Task: estimate the r2SCAN meta-GGA result for KNa2Sb (Fm-3m).
Answer: density 2.99 g/cm³, energy above competing phases -6 meV/atom and cohesive energy 1.98 eV/atom

Task: estimate the r2SCAN+rVV10 result for NaCl-type thorium monophosphide.
Answer: calculated band gap 0.00 eV
As measured, it has a band gap of 0 eV (rocksalt, metallic, no gap).

Q: What does r2SCAN meta-GGA give for huntite-type gadolinium aluminum borate?
A: The volume is 9.1 Å³ per atom.
In the lab, GdAl3(BO3)4 (R32) shows a volume of 9.06 Å³/atom (diffraction).

Task: estimate the r2SCAN meta-GGA result for the NdAg₂Si₂(112) surface (#139).
Answer: work function 4.22 eV

Task: estimate the r2SCAN meta-GGA result for Nb12Os4O (R32) (no spin).
Answer: density 11.20 g/cm³, cohesive energy 7.00 eV/atom and states at Fermi level 0.615 per eV per atom

Task: estimate the r2SCAN meta-GGA result for aluminum arsenate (#63).
Answer: volume 10.5 Å³ per atom
As measured, AlAsO4 (P3121) has a volume of 13.68 Å³/atom (diffraction).

Q: What does HSE06 hybrid DFT give for MgGeBr4 (R-3m)?
A: The calculated least direct gap is 3.37 eV.

Task: estimate the VASP (PBEsol) result for GaN containing 10^16.65 Mg atoms/cm³, grown at 1050 °C and anion richness 1 (0 = anion-poor, 1 = anion-rich).
Answer: acceptor level 0.218 eV

Q: What does r2SCAN+rVV10 give for strontium peroxide (#139)?
A: The net magnetic moment is 0.00 μB per atom.

Q: What does r2SCAN meta-GGA give for KCu₄S₃ (#123)?
A: The volume is 17.3 Å³ per atom.

Q: What does r2SCAN meta-GGA give for CrRhSb (#62)?
A: The volume is 17.7 Å³ per atom.

Task: estimate the DFT code (r2SCAN) result for a charge-neutral OV centre with a single back-site carbon in 3C-SiC under an applied strain of (−1, +1, +0.5)%.
Answer: zero-phonon line 1.285 eV and Stark dipole along z -0.972 D